crystal	space group	case	method	remark	result	experiment
orthorhombic CoTe₂(0 0 1) slab	Pnnm	7.8 Å thick	PBE	doubtful	mean density of states in a window of roughly ±0.2 eV centred on E_F 0.637 states/eV per atom; maximum site-projected spin moment 0.366 μB	-
SbP	Aem2	-	LDA	doubtful	mean density of states in a window of roughly ±0.2 eV centred on E_F 0.105 states/eV per atom	-
In₆PSb₅(101̄0) slab	P3̄m1	3.7 Å thick	PBE	doubtful	mean density of states in a window of roughly ±0.2 eV centred on E_F 0.598 states/eV per atom	-
CdI2-type FeI₂	-	-	rev-vdW-DF2	not the ground state	mean density of states in a window of roughly ±0.2 eV centred on E_F 1.105 states/eV per atom; mean Fermi velocity ⟨v_F⟩ 1.000 10⁵ m/s; spin polarization around the Fermi energy -96.89 %; maximum site-projected spin moment 3.360 μB	ordered moment 3.7 μB (for Fe)
Zr2AlN	P63/mmc	(10-10) surface, 8.5 Å film	PBE	-	mean density of states in a window of roughly ±0.2 eV centred on E_F 0.726 states/eV per atom	-
zinc-blende FeN	F-43m	(110) surface, 7.5 Å film	PBE	-	mean density of states in a window of roughly ±0.2 eV centred on E_F 0.590 states/eV per atom	-
Co(1 1 0) slab	Fm3̄m	4.9 Å thick	PBEsol	-	mean density of states in a window of roughly ±0.2 eV centred on E_F 1.166 states/eV per atom; spin polarization around the Fermi energy -70.52 %; maximum site-projected spin moment 1.797 μB	-
Ti₂TaC₃	Immm	-	PBE	-	mean density of states in a window of roughly ±0.2 eV centred on E_F 0.272 states/eV per atom	-